Relaxed structures from a DFT study of Nb on Cd's site in CdTe (F-43m)

They can include metastable forms and reference structures, such as a clean host or a free molecule. Learned potentials proposed many of the starting structures, and made any amorphous part.

A periodic cell (Cd26NbTe27, charge +3), relaxed in DD-RSH-CAM:
54
Lattice="9.7754 0 -9.7754 0 9.7754 -9.7754 9.7754 9.7754 0" pbc="T T T"
Te 11.251 11.266 -18.079
Te 18.004 18.017 -18.003
Te 14.67 14.665 -17.894
Te 14.665 11.446 -14.661
Te 11.434 14.665 -14.658
Te 17.896 14.664 -14.665
Te 14.664 17.9 -14.665
Te 11.397 8.158 -14.64
Te 8.167 11.38 -14.635
Cd 6.534 6.544 -13.014
Cd 9.783 9.773 -12.985
Cd 13.008 13.021 -13.002
Te 11.387 4.909 -11.388
Te 8.145 8.143 -11.405
Te 14.642 8.156 -11.397
Te 4.915 11.381 -11.382
Te 11.4 11.399 -11.4
Te 8.163 14.636 -11.39
Te 14.657 14.666 -11.428
Te 18.059 11.284 -11.261
Te 11.33 18.02 -11.319
Cd 9.775 6.572 -9.775
Cd 6.565 9.773 -9.766
Cd 12.986 9.77 -9.783
Cd 9.775 12.996 -9.773
Nb 9.767 19.494 -9.784
Cd 6.425 3.35 -9.666
Cd 3.327 6.458 -9.676
Te 8.161 4.909 -8.165
Te 4.91 8.159 -8.151
Te 14.632 11.38 -8.169
Te 11.386 14.637 -8.162
Te 11.403 8.142 -8.146
Te 8.149 11.397 -8.148
Cd 9.767 9.768 -6.561
Cd 3.261 3.269 -6.515
Cd 6.505 6.509 -6.5
Cd 13.017 6.546 -6.535
Cd 6.548 13.022 -6.542
Cd 6.439 0.111 -6.441
Cd 9.661 3.361 -6.417
Cd 0.095 6.458 -6.445
Cd 3.34 9.693 -6.433
Te 4.887 4.867 -4.888
Te 8.154 8.153 -4.905
Te 11.382 11.38 -4.918
Cd 3.34 0.114 -3.339
Cd 6.515 3.269 -3.26
Cd 0.11 3.35 -3.348
Cd 3.276 6.509 -3.271
Cd 9.691 6.46 -3.319
Cd 6.443 9.695 -3.332
Cd 3.354 3.358 -0.109
Cd 6.455 6.459 -0.092

A periodic cell (Cd26NbTe27, charge +2, net moment 1 μB), relaxed in DD-RSH-CAM:
54
Lattice="9.7754 0 -9.7754 0 9.7754 -9.7754 9.7754 9.7754 0" pbc="T T T"
Te 11.312 11.301 -18.049
Te 17.94 17.988 -18.003
Te 14.652 14.651 -17.918
Te 14.662 11.422 -14.663
Te 11.434 14.665 -14.654
Te 17.894 14.662 -14.67
Te 14.664 17.914 -14.665
Te 11.396 8.154 -14.65
Te 8.17 11.39 -14.642
Cd 6.523 6.539 -13.016
Cd 9.784 9.774 -12.995
Cd 13.027 13.024 -13.006
Te 11.39 4.906 -11.4
Te 8.143 8.143 -11.403
Te 14.647 8.153 -11.406
Te 4.911 11.397 -11.398
Te 11.405 11.399 -11.398
Te 8.165 14.648 -11.398
Te 14.672 14.653 -11.406
Te 18.005 11.312 -11.287
Te 11.395 17.994 -11.319
Cd 9.775 6.557 -9.774
Cd 6.54 9.777 -9.772
Cd 13.011 9.775 -9.775
Cd 9.774 13.009 -9.774
Nb 9.769 19.49 -9.781
Cd 6.489 3.298 -9.702
Cd 3.312 6.474 -9.701
Te 8.143 11.398 -8.15
Te 14.639 11.396 -8.153
Te 11.385 14.647 -8.153
Te 8.16 4.906 -8.15
Te 11.406 8.143 -8.147
Te 4.905 8.154 -8.141
Cd 9.767 9.771 -6.551
Cd 6.474 0.084 -6.468
Cd 3.251 3.272 -6.508
Cd 9.708 3.327 -6.454
Cd 0.057 6.488 -6.472
Cd 6.51 6.514 -6.499
Cd 13.03 6.539 -6.533
Cd 3.288 9.735 -6.48
Cd 6.526 13.024 -6.54
Te 4.886 4.874 -4.888
Te 8.155 8.152 -4.896
Te 11.38 11.388 -4.91
Cd 3.308 0.085 -3.309
Cd 0.07 3.323 -3.316
Cd 6.525 3.274 -3.266
Cd 3.269 6.515 -3.271
Cd 9.728 6.493 -3.292
Cd 6.487 9.735 -3.293
Cd 3.287 3.297 -0.07
Cd 6.467 6.474 -0.067

A periodic cell (Cd26NbTe27, net moment 3 μB), relaxed in DD-RSH-CAM:
54
Lattice="9.7754 0 -9.7754 0 9.7754 -9.7754 9.7754 9.7754 0" pbc="T T T"
Cd 13.049 13.03 -19.531
Te 17.992 17.99 -18.006
Te 14.675 14.68 -17.927
Te 11.49 11.368 -17.83
Cd 9.767 6.557 -16.316
Cd 9.79 13.032 -16.273
Cd 16.318 19.534 -16.318
Te 8.143 11.391 -14.668
Te 14.665 11.435 -14.661
Te 11.401 14.678 -14.652
Te 17.932 14.678 -14.669
Te 14.664 17.937 -14.662
Te 11.401 8.124 -14.643
Cd 6.514 6.527 -13.032
Cd 13.017 6.486 -13.016
Cd 9.777 9.784 -13.029
Cd 6.514 13.03 -13.033
Cd 19.527 13.017 -13.037
Cd 13.027 13.054 -13.018
Cd 13.006 19.534 -13.009
Te 17.865 11.323 -11.467
Te 11.386 4.842 -11.39
Te 8.147 8.14 -11.4
Te 14.643 8.125 -11.407
Te 4.878 11.39 -11.406
Te 11.402 11.404 -11.4
Te 8.141 14.659 -11.41
Te 14.655 14.677 -11.39
Te 11.318 17.987 -11.338
Nb 9.799 0.166 -9.755
Cd 9.777 6.516 -9.773
Cd 16.314 6.548 -9.774
Cd 3.228 6.555 -9.783
Cd 6.518 9.784 -9.772
Cd 13.036 9.783 -9.775
Cd 16.294 13.012 -9.804
Cd 9.776 13.053 -9.773
Te 8.159 4.841 -8.165
Te 4.901 8.124 -8.15
Te 11.402 8.141 -8.149
Te 8.148 11.404 -8.149
Te 14.669 11.395 -8.147
Te 11.405 14.667 -8.143
Cd 3.259 3.259 -6.519
Cd 6.53 6.485 -6.538
Cd 13.038 6.531 -6.513
Cd 9.775 9.783 -6.516
Cd 6.53 13.055 -6.523
Cd 3.325 9.722 -6.446
Te 4.885 4.875 -4.889
Te 8.142 8.123 -4.913
Te 11.405 11.395 -4.885
Cd 6.458 9.727 -3.32
Cd 9.774 6.545 -3.243

A periodic cell (Cd26NbTe27, charge -1), relaxed in DD-RSH-CAM:
54
Lattice="9.7754 0 -9.7754 0 9.7754 -9.7754 9.7754 9.7754 0" pbc="T T T"
Cd 12.99 12.998 -19.509
Cd 16.304 16.31 -19.515
Nb 19.53 19.53 -19.525
Te 11.345 11.323 -17.953
Te 17.969 17.958 -17.97
Te 14.651 14.645 -17.927
Cd 13.028 9.794 -16.291
Cd 9.79 13.006 -16.315
Cd 16.293 13.047 -16.288
Cd 13.04 16.288 -16.28
Cd 19.511 16.314 -16.294
Cd 16.305 19.5 -16.31
Te 11.402 8.138 -14.656
Te 8.127 11.394 -14.668
Te 14.664 11.411 -14.654
Te 11.393 14.645 -14.666
Te 17.926 14.646 -14.645
Te 14.644 17.932 -14.645
Cd 13.024 6.515 -13.022
Cd 9.768 9.787 -13.039
Cd 16.3 9.783 -13.023
Cd 6.513 13.028 -13.022
Cd 13.031 13.045 -13.023
Cd 19.51 12.99 -12.991
Cd 9.815 16.309 -13.01
Cd 16.278 16.289 -13.033
Cd 12.984 19.504 -12.978
Te 11.397 4.866 -11.402
Te 8.14 8.139 -11.401
Te 14.656 8.134 -11.4
Te 4.868 11.398 -11.4
Te 11.395 11.402 -11.394
Te 8.137 14.662 -11.406
Te 14.655 14.656 -11.383
Te 17.963 11.312 -11.344
Te 11.309 17.973 -11.318
Cd 9.771 6.506 -9.771
Cd 6.502 9.784 -9.772
Cd 13.04 9.784 -9.765
Cd 16.313 12.998 -9.811
Cd 9.772 13.064 -9.762
Cd 13.001 16.327 -9.805
Te 8.134 4.869 -8.148
Te 4.883 8.138 -8.14
Te 11.399 8.134 -8.142
Te 8.146 11.396 -8.142
Te 14.665 11.397 -8.134
Te 11.405 14.668 -8.13
Cd 6.52 6.519 -6.518
Cd 9.779 9.782 -6.497
Cd 13.028 13.032 -6.512
Te 4.884 4.881 -4.881
Te 8.146 8.13 -4.883
Te 11.407 11.397 -4.869

A periodic cell (Cd26NbTe27, charge -1, net moment 4 μB), relaxed in DD-RSH-CAM:
54
Lattice="9.7754 0 -9.7754 0 9.7754 -9.7754 9.7754 9.7754 0" pbc="T T T"
Cd 13.003 13.02 -19.511
Cd 16.294 16.291 -19.523
Te 17.969 17.885 -17.963
Te 11.416 11.385 -17.894
Te 14.649 14.649 -17.915
Cd 13.03 9.791 -16.281
Cd 9.794 13.022 -16.304
Cd 16.284 13.04 -16.28
Cd 13.038 16.29 -16.279
Cd 19.525 16.293 -16.282
Cd 16.328 19.491 -16.328
Te 11.397 8.132 -14.66
Te 8.13 11.388 -14.679
Te 14.661 11.401 -14.655
Te 11.4 14.649 -14.665
Te 17.911 14.652 -14.645
Te 14.647 17.94 -14.649
Cd 13.022 6.521 -13.018
Cd 9.771 9.784 -13.041
Cd 16.29 9.781 -13.03
Cd 6.508 13.019 -13.025
Cd 13.037 13.038 -13.031
Cd 19.517 13.02 -13.009
Cd 9.8 16.293 -13.017
Cd 16.278 16.294 -13.031
Cd 12.97 19.498 -12.967
Te 11.396 4.866 -11.399
Te 8.138 8.143 -11.399
Te 14.664 8.13 -11.395
Te 4.856 11.39 -11.401
Te 11.396 11.4 -11.395
Te 17.901 11.383 -11.424
Te 8.13 14.652 -11.41
Te 14.657 14.658 -11.393
Te 11.317 17.917 -11.326
Cd 9.77 6.509 -9.77
Cd 6.498 9.783 -9.767
Cd 13.043 9.78 -9.769
Cd 16.305 13.017 -9.805
Cd 9.772 13.059 -9.764
Cd 13.009 16.307 -9.792
Nb 9.747 0.068 -9.746
Te 8.137 4.865 -8.146
Te 4.874 8.132 -8.143
Te 11.4 8.139 -8.14
Te 8.145 11.398 -8.141
Te 14.679 11.389 -8.135
Te 11.41 14.656 -8.125
Cd 6.52 6.523 -6.519
Cd 9.773 9.779 -6.494
Cd 13.033 13.022 -6.507
Te 4.883 4.881 -4.881
Te 8.148 8.125 -4.876
Te 11.405 11.391 -4.861

A periodic cell (Cd26NbTe27, charge -3), relaxed in DD-RSH-CAM with forces of up to 0.13 eV/Å left:
54
Lattice="9.7754 0 -9.7754 0 9.7754 -9.7754 9.7754 9.7754 0" pbc="T T T"
Cd 13.048 13.016 -19.512
Te 18.093 18.029 -18.13
Te 11.385 11.376 -17.929
Te 14.672 14.683 -17.92
Cd 19.483 16.323 -16.385
Cd 16.388 19.396 -16.397
Cd 9.804 13.022 -16.268
Cd 16.285 13.037 -16.29
Cd 13.063 16.317 -16.265
Te 11.37 8.108 -14.683
Te 8.115 11.374 -14.701
Te 14.65 11.4 -14.676
Te 11.412 14.684 -14.652
Te 17.914 14.688 -14.684
Te 14.661 17.986 -14.661
Cd 9.764 9.786 -13.064
Cd 19.496 13.009 -13.06
Cd 16.26 16.312 -13.062
Cd 13.003 6.511 -13.029
Cd 13.037 13.037 -13.04
Cd 9.802 16.308 -12.984
Cd 12.917 19.392 -12.939
Te 11.388 4.841 -11.407
Te 8.143 8.136 -11.406
Te 14.657 8.108 -11.4
Te 4.837 11.37 -11.431
Te 11.402 11.383 -11.409
Te 17.926 11.352 -11.407
Te 8.121 14.619 -11.427
Te 14.639 14.689 -11.405
Te 11.181 18.028 -11.237
Cd 12.93 16.329 -9.851
Nb 9.767 0.155 -9.781
Cd 9.776 6.498 -9.775
Cd 6.484 9.787 -9.787
Cd 13.064 9.784 -9.771
Cd 9.774 13.045 -9.778
Cd 16.272 13.007 -9.838
Cd 6.576 16.312 -9.74
Te 8.14 4.842 -8.164
Te 4.859 8.11 -8.186
Te 11.403 8.139 -8.151
Te 8.14 11.385 -8.15
Te 14.699 11.379 -8.133
Te 11.417 14.632 -8.136
Cd 6.515 6.512 -6.555
Cd 3.254 9.75 -6.518
Cd 9.781 9.785 -6.492
Cd 13.041 12.994 -6.518
Te 4.878 4.88 -4.899
Te 8.148 8.108 -4.903
Te 11.422 11.382 -4.86
Cd 6.491 3.218 -3.273
Cd 6.498 9.748 -3.281

A periodic cell (Cd26NbTe27, charge -3, net moment 4 μB), relaxed in DD-RSH-CAM with forces of up to 0.10 eV/Å left:
54
Lattice="9.7754 0 -9.7754 0 9.7754 -9.7754 9.7754 9.7754 0" pbc="T T T"
Cd 13.029 13.036 -19.521
Te 18.025 17.934 -18.05
Te 11.458 11.424 -17.857
Te 14.674 14.682 -17.924
Cd 16.369 19.467 -16.377
Cd 9.796 13.041 -16.288
Te 11.385 8.111 -14.681
Te 8.135 11.377 -14.704
Te 14.652 11.398 -14.674
Te 11.405 14.683 -14.652
Te 17.911 14.685 -14.685
Te 14.659 17.972 -14.665
Cd 9.768 9.774 -13.059
Cd 13.006 6.501 -13.032
Cd 13.032 13.03 -13.04
Cd 19.511 13.034 -13.045
Cd 9.766 16.289 -13.008
Cd 16.278 16.314 -13.045
Cd 12.94 19.465 -12.959
Te 17.846 11.412 -11.487
Te 11.39 4.852 -11.406
Te 8.143 8.143 -11.405
Te 14.659 8.109 -11.411
Te 4.836 11.374 -11.413
Te 11.403 11.384 -11.412
Te 8.114 14.608 -11.433
Te 14.638 14.686 -11.411
Te 11.263 17.933 -11.307
Nb 9.768 0.222 -9.779
Cd 9.774 6.503 -9.777
Cd 6.488 9.774 -9.783
Cd 13.054 9.771 -9.779
Cd 9.77 13.029 -9.781
Cd 16.286 13.032 -9.82
Cd 6.55 16.294 -9.777
Cd 12.968 16.304 -9.805
Te 8.142 4.853 -8.162
Te 4.862 8.113 -8.169
Te 11.402 8.142 -8.151
Te 14.698 11.378 -8.151
Te 8.137 11.385 -8.149
Te 11.417 14.616 -8.134
Cd 6.512 6.502 -6.551
Cd 9.751 16.299 -6.574
Cd 13.044 6.537 -6.508
Cd 3.258 9.749 -6.513
Cd 9.773 9.772 -6.501
Cd 6.51 13.03 -6.519
Cd 13.05 12.986 -6.506
Te 4.879 4.876 -4.897
Te 8.137 8.108 -4.899
Te 11.401 11.38 -4.86
Cd 6.481 3.206 -3.285
Cd 6.493 9.745 -3.286

A periodic cell (Cd26NbTe27, charge -1, net moment 2 μB), relaxed in DD-RSH-CAM:
54
Lattice="9.7754 0 -9.7754 0 9.7754 -9.7754 9.7754 9.7754 0" pbc="T T T"
Te 18.001 18.003 -18.016
Te 14.676 14.681 -17.927
Te 11.504 11.374 -17.812
Cd 9.758 6.558 -16.317
Cd 9.784 13.03 -16.271
Cd 16.301 13.053 -16.297
Cd 16.32 19.534 -16.324
Te 8.141 11.387 -14.665
Te 14.665 11.437 -14.66
Te 11.405 14.677 -14.654
Te 17.929 14.677 -14.668
Te 14.664 17.939 -14.662
Te 11.395 8.121 -14.641
Cd 6.514 6.526 -13.033
Cd 13.014 6.485 -13.014
Cd 9.779 9.784 -13.024
Cd 6.514 13.03 -13.031
Cd 13.03 13.051 -13.021
Cd 13.004 19.535 -13.004
Te 17.856 11.321 -11.48
Te 11.384 4.835 -11.39
Te 8.147 8.139 -11.4
Te 14.64 8.122 -11.403
Te 4.881 11.388 -11.403
Te 11.401 11.411 -11.398
Te 8.142 14.663 -11.411
Te 14.655 14.678 -11.391
Te 11.308 18.001 -11.33
Nb 9.804 0.207 -9.75
Cd 9.775 6.51 -9.774
Cd 16.316 6.549 -9.772
Cd 6.524 9.784 -9.768
Cd 13.029 9.78 -9.777
Cd 3.274 13.027 -9.755
Cd 16.293 13.004 -9.809
Cd 9.777 13.06 -9.771
Cd 13.001 16.335 -9.79
Te 8.156 4.833 -8.169
Te 4.903 8.123 -8.154
Te 11.4 8.138 -8.149
Te 8.151 11.41 -8.147
Te 14.666 11.392 -8.148
Te 11.407 14.673 -8.14
Cd 3.261 3.261 -6.518
Cd 6.531 6.484 -6.54
Cd 13.038 6.529 -6.516
Cd 9.773 9.78 -6.519
Cd 3.332 9.71 -6.438
Te 4.887 4.878 -4.887
Te 8.147 8.117 -4.914
Te 11.407 11.392 -4.888
Cd 6.45 9.714 -3.329
Cd 9.752 13.01 -3.263
Cd 9.782 6.543 -3.244

A periodic cell (Cd26NbTe27, charge +1, net moment 2 μB), relaxed in DD-RSH-CAM:
54
Lattice="9.7754 0 -9.7754 0 9.7754 -9.7754 9.7754 9.7754 0" pbc="T T T"
Te 11.345 11.355 -17.983
Te 17.951 17.956 -17.952
Te 14.666 14.66 -17.917
Te 11.405 8.145 -14.658
Te 8.152 11.394 -14.654
Te 14.661 11.412 -14.664
Te 11.406 14.656 -14.662
Te 17.918 14.659 -14.666
Te 14.662 17.917 -14.663
Cd 6.525 6.529 -13.024
Cd 9.775 9.777 -13.02
Cd 13.025 13.032 -13.026
Te 11.402 4.889 -11.401
Te 8.145 8.138 -11.402
Te 14.658 8.145 -11.407
Te 4.894 11.396 -11.396
Te 11.403 11.393 -11.406
Te 8.151 14.647 -11.401
Te 14.658 14.657 -11.408
Te 11.377 17.955 -11.375
Te 17.974 11.363 -11.35
Cd 9.774 6.531 -9.774
Cd 6.528 9.779 -9.773
Cd 13.02 9.776 -9.776
Cd 9.775 13.02 -9.775
Nb 9.771 19.517 -9.783
Cd 6.496 3.283 -9.744
Cd 3.274 6.507 -9.74
Te 14.651 11.393 -8.155
Te 11.397 14.646 -8.153
Te 8.145 4.888 -8.148
Te 4.89 8.146 -8.144
Te 11.4 8.137 -8.148
Te 8.144 11.394 -8.146
Cd 6.498 0.04 -6.497
Cd 3.262 3.263 -6.512
Cd 9.745 3.281 -6.499
Cd 0.035 6.508 -6.501
Cd 6.513 6.517 -6.512
Cd 13.025 6.53 -6.523
Cd 3.271 9.761 -6.502
Cd 9.774 9.778 -6.529
Cd 6.526 13.033 -6.523
Te 4.885 4.878 -4.888
Te 8.143 8.145 -4.892
Te 11.394 11.394 -4.897
Cd 3.279 0.042 -3.277
Cd 0.031 3.285 -3.276
Cd 6.512 3.264 -3.261
Cd 3.262 6.516 -3.26
Cd 9.744 6.507 -3.274
Cd 6.503 9.762 -3.272
Cd 3.276 3.284 -0.025
Cd 6.503 6.508 -0.032

A periodic cell (Cd26NbTe27, charge +1, net moment 2 μB), relaxed in r2SCAN+rVV10:
54
Lattice="9.7754 0 -9.7754 0 9.7754 -9.7754 9.7754 9.7754 0" pbc="T T T"
Te 11.344 11.354 -17.987
Te 14.666 14.659 -17.914
Te 17.944 17.949 -17.945
Te 11.404 8.145 -14.657
Te 8.152 11.393 -14.653
Te 14.661 11.416 -14.664
Te 11.41 14.655 -14.662
Te 17.914 14.658 -14.666
Te 14.662 17.915 -14.663
Cd 6.525 6.532 -13.023
Cd 9.776 9.779 -13.019
Cd 13.024 13.033 -13.024
Te 11.401 4.891 -11.401
Te 8.145 8.137 -11.403
Te 14.656 8.144 -11.406
Te 4.897 11.395 -11.396
Te 11.401 11.393 -11.405
Te 8.152 14.644 -11.4
Te 14.657 14.656 -11.411
Te 11.383 17.948 -11.38
Te 17.975 11.362 -11.348
Cd 9.774 6.535 -9.773
Cd 6.53 9.78 -9.772
Cd 13.019 9.778 -9.777
Cd 9.775 13.02 -9.775
Nb 9.77 19.509 -9.783
Cd 6.495 3.286 -9.744
Cd 3.275 6.506 -9.74
Te 14.649 11.391 -8.156
Te 11.396 14.642 -8.153
Te 8.145 4.889 -8.149
Te 4.891 8.144 -8.145
Te 11.402 8.137 -8.146
Te 8.144 11.394 -8.147
Cd 6.496 0.041 -6.496
Cd 3.263 3.266 -6.511
Cd 9.746 3.284 -6.498
Cd 0.035 6.507 -6.5
Cd 6.512 6.52 -6.512
Cd 13.026 6.533 -6.522
Cd 3.272 9.762 -6.501
Cd 9.774 9.779 -6.53
Cd 6.528 13.035 -6.524
Te 4.886 4.879 -4.888
Te 8.143 8.144 -4.894
Te 11.393 11.393 -4.898
Cd 3.28 0.042 -3.278
Cd 0.031 3.288 -3.277
Cd 6.513 3.267 -3.261
Cd 3.263 6.519 -3.261
Cd 9.744 6.507 -3.275
Cd 6.502 9.762 -3.272
Cd 3.279 3.288 -0.026
Cd 6.504 6.508 -0.033
